Simulation summary

Cs2GeF6 (Fm-3m, no. 225); HSE06@PBE; calculated band gap 8.64 eV
CaLiGa3 (I-4m2, no. 119), -4.5% strain along the [100] axis, no transverse cell relaxation; DFT-HSE06; calculated band gap 0.00 eV
Nb4W5Mo (P4/mmm, no. 123), -2.4% [100] uniaxial strain; DFT-PBEsol; calculated band gap 0.00 eV
SrCaSn2O6 (Pmn21, no. 31); DFT-HSE06; calculated band gap 3.78 eV
Bi2O2Te (I4/mmm, no. 139), +1% strain along the [110] axis, no transverse cell relaxation; MN12-SX; calculated band gap 0.48 eV
Ga6NP3As2 (Pm, no. 6); DFT-HSE06; calculated band gap 0.24 eV
Nb3CrN3 (Immm, no. 71); DFT-HSE06; calculated band gap 0.00 eV
CsCN (R3m); DFT-HSE06; calculated band gap 6.26 eV
BaSr3S4 (P4/mmm, no. 123); DFT (LDA); calculated band gap 2.03 eV
Sr2NiCuP2 (P-6m2, no. 187); DFT-HSE06; calculated band gap 0.00 eV
Pd5Cu2Sb (I4/mmm, no. 139); vdW-DF-cx; calculated band gap 0.00 eV
MgPt4Zn3 (I4/mmm, no. 139); DFT-r2SCAN; calculated band gap 0.00 eV
C6H2Cl2O4 (P21/c, no. 14), +2% biaxial strain parallel to (001), zero out-of-plane strain; DD-r²SCANH; calculated band gap 3.58 eV
LaP2 (Fm-3m, no. 225); HSEsol; calculated band gap 0.00 eV
Nb2Se3 (P21/m, no. 11), +1.5% [001]/[010] shear strain; HISS; calculated band gap 0.00 eV; vs measured: unstrained Nb2Se3 (P21/m): band gap = 0 eV (a metal, no gap)
Ti2NbSiGe5 (C2, no. 5), 4 GPa; HSE03; calculated band gap 0.00 eV